| crystal | symmetry | case | method | result | observed |
|---|---|---|---|---|---|
| Cd3 Hg4 S8 Zn1 | Pm | Ag incorporated on the Cd sublattice (Ag_{Cd}) (site 3 of 3), substituted fraction x = 1/6 | r2SCAN | lattice parameter a 6.739 angstrom; lattice parameter b 4.087 angstrom; c-axis lattice parameter 14.36 angstrom; average bond length at the dopant site (4 nearest neighbors) 2.526 angstrom; relative change in volume per atom -0.723 % | - |
| Ba2 Mo1 Nb1 O6 | Fm3̄m | Cr incorporated on the Mo sublattice (Cr_{Mo}), substituted fraction x = 1/4 | r2SCAN | lattice parameter a 8.168 angstrom; average bond length at the dopant site (6 nearest neighbors) 2.049 angstrom; relative change in volume per atom -1.381 % | - |
| As2 Pd7 Zr1 | Fmmm | Au incorporated on the Pd sublattice (Au_{Pd}) (12-fold site), substituted fraction x = 1/21 | r2SCAN | lattice parameter a 5.779 angstrom; lattice parameter b 5.783 angstrom; c-axis lattice parameter 19.89 angstrom; average bond length at the dopant site (12 nearest neighbors) 2.866 angstrom; relative change in volume per atom 0.732 % | - |
| Al1 Cu2 Ti1 | Fm3̄m | - | r2SCAN | lattice parameter a 5.981 angstrom | a = 6.024 Å |
| Co4 Ir1 Ni1 | C2 | - | PBEsol | lattice parameter a 4.329 angstrom; lattice parameter b 7.494 angstrom; c-axis lattice parameter 4.341 angstrom; density 12.15 g/cc; mean nearest-neighbour distance 2.477 angstrom; average bond length from Ni to its 12 closest atoms 2.502 angstrom | - |
| La1 N2 O1 Ta1 | Pmc2₁ | - | r2SCAN | lattice parameter a 8.151 angstrom; lattice parameter b 5.704 angstrom; c-axis lattice parameter 5.732 angstrom | - |
| Ba1 Li2 Mg2 Si2 | R3̄m | Ga incorporated on the Li sublattice (Ga_{Li}), substituted fraction x = 1/14 | r2SCAN | lattice parameter a 4.547 angstrom; c-axis lattice parameter 26.35 angstrom; average bond length at the dopant site (6 nearest neighbors) 2.817 angstrom; relative change in volume per atom -0.263 % | - |
| antiperovskite Fe₃ZnC | - | - | r2SCAN | lattice parameter a 3.818 angstrom | - |
| Ga8Se5S3 | P3m1 | - | r2SCAN+D3(BJ) | lattice parameter a 3.688 angstrom; c-axis lattice parameter 31.71 angstrom | - |
| SnGe4SiN8 | I-4 | Al substituting for Ge, 1 in 8 | r2SCAN | lattice parameter a 6.872 angstrom; c-axis lattice parameter 6.887 angstrom; average bond length at the dopant site (4 nearest neighbors) 1.871 angstrom; relative change in volume per atom 0.248 % | - |
| Ag3 C6 Fe1 N6 | P3̄1m | P incorporated on the C sublattice (P_{C}), substituted fraction x = 1/12 | PBEsol | lattice parameter a 6.705 angstrom; c-axis lattice parameter 7.417 angstrom; mean distance between the dopant and the closest atom 1.484 angstrom; relative change in volume per atom 0.788 % | - |
| La1 Sc1 Se2 | R3̄m | - | r2SCAN | lattice parameter a 4.027 angstrom; c-axis lattice parameter 20.63 angstrom; density 5.875 g/cc; mean nearest-neighbour distance 2.827 angstrom; minimum atomic pair distance r_min 2.756 angstrom | - |